Simulation summary

Experimentally, Pt (Fm-3m) has a volume of 15.09 Å³/atom (diffraction). At the PBE level, hexagonal close-packed Pt shows an average volume per atom of 15.8 Å3/atom.

According to PBE, CoDy2Pb4 in P4/nmm has a unit-cell edge length a of 7.525 Å and a length of lattice vector c of 6.742 Å.